Calculated properties

BeZnGe2As4 [I-4], +1% uniaxial strain along [110], other dimensions held by r2SCAN (remark: without LO-TO splitting) → maximum zone-center phonon frequency (no LO-TO splitting) 499 1/cm
Na2TlInBr4 [P2/m] by r2SCAN (remark: without LO-TO splitting) → maximum zone-center phonon frequency (no LO-TO splitting) 152 1/cm
K2CaCdBiSb [I212121] by SevenNet-l3i5 (machine-learned potential) (remark: without LO-TO splitting) → maximum zone-center phonon frequency (no LO-TO splitting) 188 1/cm
Zr2Zn3Ga [Pmm2] by MACE-MPA-0 (machine-learned potential) (remark: without LO-TO splitting) → maximum zone-center phonon frequency (no LO-TO splitting) 242 1/cm
LuMn2Sb2 [P-3m1] by r2SCAN (remark: without LO-TO splitting) → maximum zone-center phonon frequency (no LO-TO splitting) 194 1/cm
HfZrGe2O8 [Cm] by SevenNet-0+D3(BJ) (machine-learned potential) (remark: without LO-TO splitting) → maximum zone-center phonon frequency (no LO-TO splitting) 764 1/cm
Ga3AlN3Sb [P3m1] by r2SCAN (remark: without LO-TO splitting) → maximum zone-center phonon frequency (no LO-TO splitting) 742 1/cm
tetragonal zircon BiVO4 [I41/amd], -0.8% uniaxial strain along [100] by HSE06 (remark: without LO-TO splitting) → maximum zone-center phonon frequency (no LO-TO splitting) 907 1/cm; vs experimental value: unstrained BiVO4 (I41/amd): highest zone-centre phonon 858 cm⁻¹ (Raman)
SrPbF6 [Fm-3m] by SevenNet-0 (machine-learned potential) (remark: without LO-TO splitting) → maximum zone-center phonon frequency (no LO-TO splitting) 497 1/cm
Ga4Al4P3As5 [Cm] by GFN1-xTB (tight binding) (remark: without LO-TO splitting) → maximum zone-center phonon frequency (no LO-TO splitting) 394 1/cm
Al3BN2P2 [P-4m2] by MACE-MPA-0 (machine-learned potential) (remark: without LO-TO splitting) → maximum zone-center phonon frequency (no LO-TO splitting) 621 1/cm
LaCaPtAl [R3m] by PBEsol (remark: without LO-TO splitting) → maximum zone-center phonon frequency (no LO-TO splitting) 317 1/cm
Li2PtH6 [Fm-3m] by LDA (remark: without LO-TO splitting) → maximum zone-center phonon frequency (no LO-TO splitting) 2144 1/cm
Nb [Fddd], under biaxial strain of -0.75% in the (010) plane by PET-OMAD-S (machine-learned potential) (remark: without LO-TO splitting) → maximum zone-center phonon frequency (no LO-TO splitting) 206 1/cm
Cd4Zn3S6Se [R3m] by Stillinger-Weber (force field) (remark: without LO-TO splitting) → maximum zone-center phonon frequency (no LO-TO splitting) 445 1/cm
PdAu3 [I4/mmm] by HSE06 (remark: without LO-TO splitting) → maximum zone-center phonon frequency (no LO-TO splitting) 164 1/cm
BaLuTe2 [R-3m] by PBEsol (remark: without LO-TO splitting) → maximum zone-center phonon frequency (no LO-TO splitting) 140 1/cm
Ba2La4SO7 [R3m], under biaxial strain of +4.5% in the (0001) plane by PBEsol (remark: without LO-TO splitting) → maximum zone-center phonon frequency (no LO-TO splitting) 430 1/cm
MoNb6Pd [I4/mmm] by PBEsol (remark: without LO-TO splitting) → maximum zone-center phonon frequency (no LO-TO splitting) 240 1/cm
CaPdAl6 [P4/mmm], under biaxial strain of -2.4% in the (001) plane by PBEsol (remark: without LO-TO splitting) → maximum zone-center phonon frequency (no LO-TO splitting) 402 1/cm
BaCaCu [P4/nmm] by HSE06 (remark: without LO-TO splitting) → maximum zone-center phonon frequency (no LO-TO splitting) 167 1/cm
Cu3Sn4 [C2/m], [100], [010] shear strain component = +3.38% by PBEsol (remark: without LO-TO splitting) → maximum zone-center phonon frequency (no LO-TO splitting) 189 1/cm
AlN [F-43m], under biaxial strain of -1.5% in the (001) plane by r2SCAN (remark: without LO-TO splitting) → maximum zone-center phonon frequency (no LO-TO splitting) 692 1/cm; vs experimental value: AlN (F-43m): highest zone-centre phonon 646 cm⁻¹ (film, infrared spectroscopic ellipsometry)
Ag2HgGeTe4 [I-4], -1.5% biaxial strain in the (001) plane by PBEsol (remark: without LO-TO splitting) → maximum zone-center phonon frequency (no LO-TO splitting) 210 1/cm
Li2In2Se3Te [C2] by PET-MAD-S 1.6 (machine-learned potential) (remark: without LO-TO splitting) → maximum zone-center phonon frequency (no LO-TO splitting) 339 1/cm
wurtzite-derived Mg2PN3, under biaxial strain of +2% in the (100) plane by PBEsol (remark: without LO-TO splitting) → maximum zone-center phonon frequency (no LO-TO splitting) 972 1/cm
V7Cr [I4/mmm], under biaxial strain of -1.5% in the (001) plane by PBEsol (remark: without LO-TO splitting) → maximum zone-center phonon frequency (no LO-TO splitting) 296 1/cm
BeCdO2 [Pmn21] by PBEsol (remark: without LO-TO splitting) → maximum zone-center phonon frequency (no LO-TO splitting) 812 1/cm
SiSnGe2O8 [Imm2] by r2SCAN (remark: without LO-TO splitting) → maximum zone-center phonon frequency (no LO-TO splitting) 883 1/cm
Mg5O2Te3 [I-4m2] by MACE-MPA-0 (machine-learned potential) (remark: without LO-TO splitting) → maximum zone-center phonon frequency (no LO-TO splitting) 477 1/cm
HfPdGeSi [Pmn21] by r2SCAN (remark: without LO-TO splitting) → maximum zone-center phonon frequency (no LO-TO splitting) 362 1/cm
YRh3P [I4mm] by r2SCAN (remark: without LO-TO splitting) → maximum zone-center phonon frequency (no LO-TO splitting) 464 1/cm